{"compound": "ilmenite-type MgSnO3", "space_group": "R-3", "system": "(0001) surface, 13.9 Å film", "method": "LDA", "electron affinity χ [eV]": 3.23}
{"compound": "B2 AlNi", "space_group": "Pm-3m", "system": "Ge substituting for Al, 1 in 16", "method": "MS2", "mean density of states in a window of roughly ±0.4 eV centred on E_F [states/eV per atom]": 0.429}
{"compound": "body-centered cubic tantalum metal", "system": "(1 1 0) facet, 13.9 Å thick film", "method": "PBEsol", "average nearest-neighbor distance [Å]": 2.790, "film thickness t from the outermost nuclear positions [Å]": 11.41, "shortest nearest-neighbor distance [Å]": 2.764}
{"compound": "PdTaNbS6", "system": "sheet", "method": "LDA", "workfunction [eV]": 5.81}
{"compound": "Br1 P1 V1", "space_group": "P3m1", "system": "nanosheet, 2-layer stack", "method": "optB88-vdW", "mean density of states in a window of roughly ±0.2 eV centred on E_F [states/eV per atom]": 0.808, "spin polarization near E_F [%]": 99.73, "largest local spin magnetic moment μ_spin [μB]": 1.000}
{"compound": "PbTiO2S", "space_group": "P4mm", "system": "neutral S vacancy, 30-atom cell, from the pure elements", "method": "SevenNet-0 (machine-learned potential)", "energy of formation [eV]": 1.95}
{"compound": "HgZn2S2Se", "space_group": "P3m1", "system": "P substituting for Se (next to 4 Hg), 1 in 6", "method": "MACE-MPA-0+D3(BJ) (machine-learned potential)", "substitution energy E_sub [eV]": 0.74}
{"compound": "Ca1 Cu2 Sb2 Sr1", "space_group": "P-3m1", "method": "PBE", "volume per atom [Å³/atom]": 24.9}
{"compound": "LuY", "space_group": "R-3m", "system": "(10-10) surface, 5.0 Å film", "method": "PBEsol", "E_surf [J/m2]": 1.24}
{"compound": "Li2O", "space_group": "Fm-3m", "system": "(111) surface, 16.0 Å film", "method": "GLLB-SC", "calculated bandgap [eV]": 7.77, "expt.": "bulk Li2O (Fm-3m): band gap = 8.0 eV"}
{"compound": "ZrSnS4", "space_group": "Imma", "system": "(110) surface, 7.6 Å film", "method": "HSE06@PBE", "ionization potential (IP) [eV]": 6.70}
{"compound": "Cs2 O6 Rb2 Se1 W1", "space_group": "P3", "method": "LDA", "alloy formation enthalpy from the P3 parent compounds Cs4WSeO6 and Rb4WSeO6 [meV atom⁻¹]": 0.906}
{"compound": "N2 Sc1 Y1", "space_group": "P4/mmm", "method": "SevenNet-l3i5 (machine-learned potential)", "remark": "without LO-TO splitting", "maximum zone-center phonon frequency (no LO-TO splitting) [cm-1]": 506}
{"compound": "nickel disilicide (NiSi2)", "space_group": "I4/mcm", "system": "neutral C interstitial defect (C_i), Si-rich chemical potentials, 24 atoms per supercell, biaxial ε_∥ = +0.8% in (001)", "method": "r²SCAN", "energy of formation [eV]": 1.68}
{"compound": "WMoGeSi3", "space_group": "Amm2", "method": "SevenNet-l3i5 (machine-learned potential)", "ΔH_f [eV per atom]": -0.33}
{"compound": "As1 Ga2 In1 P2", "space_group": "Cm", "method": "HSE06@PBE", "calculated widest band gap in the vicinity of the Fermi level [eV]": 1.488, "calculated ε(lowest unoccupied) − ε(highest occupied) [eV]": 1.488}
{"compound": "F4 Ga1 Rb1", "system": "(100)-cut slab, film thickness ~7 Å, plane indexed on the ordered lattice", "method": "HSE06@PBE", "electron affinity χ [eV]": 2.60}
{"compound": "fcc aluminum", "system": "(1 1 0) facet, 8.5 Å thick film", "method": "PBEsol", "workfunction [eV]": 3.90, "expt.": "work function = 4.3 eV (fcc, (110) face, ultraviolet photoemission)"}
{"compound": "MgHgS2", "space_group": "P-4m2", "system": "Zn substituting for Hg, 1 in 8", "method": "PBE", "substitution energy E_sub [eV]": -1.30}
{"compound": "Mg2ZnSi2GeP6", "space_group": "Cm", "method": "PBE+D3(BJ)", "remark": "doubtful: the average over energy may be far from the value at the Fermi level itself, and can even change the other way", "mean density of states in a window of roughly ±0.4 eV centred on E_F [states/eV per atom]": 0.203}
{"compound": "Mg1 O4 Sn3", "space_group": "Pmm2", "method": "rev-vdW-DF2", "volume per atom [Å³/atom]": 17.9}
{"compound": "Al1 O6 Sc1 Y2", "space_group": "R3", "system": "neutral Y monovacancy (V_Y) (site 2 of 2), 40-atom supercell, elemental reference states", "method": "r²SCAN", "energy of formation [eV]": 13.41}
{"compound": "Hf4BNO2", "space_group": "P2/m", "method": "PBEsol", "calculated bandgap [eV]": 0.00}
{"compound": "TaMo", "space_group": "R-3m", "system": "neutral Mo-on-Ta antisite (next to 2 Mo and 6 Ta), 32-atom cell", "method": "r²SCAN", "avg. 1NN radial relaxation around the defect (+ outward, − inward) [Å]": -0.028, "max. displacement of host atoms [Å]": 0.033}